{"formula": "Ga₄AlP₅ (gallium aluminum phosphide)", "sg": "Imm2", "xc": "LDA", "mean atomic volume [A^3/atom]": 19.8}
{"formula": "Li2ZrF6", "sg": "P-31m", "xc": "r2SCAN+D3(BJ)-ATM", "mean atomic volume [A^3/atom]": 10.8, "measured": "volume = 11.09 Å³/atom (diffraction)"}
{"formula": "Ba₂AgAs (barium silver arsenide)", "sg": "R-3m", "xc": "r2SCAN", "mean atomic volume [A^3/atom]": 40.0}
{"formula": "SiP", "sg": "P-3m1", "xc": "optB86b-vdW", "mean atomic volume [A^3/atom]": 20.5, "measured": "SiP (Cmc21): volume = 20.64 Å³/atom (293 K, diffraction)"}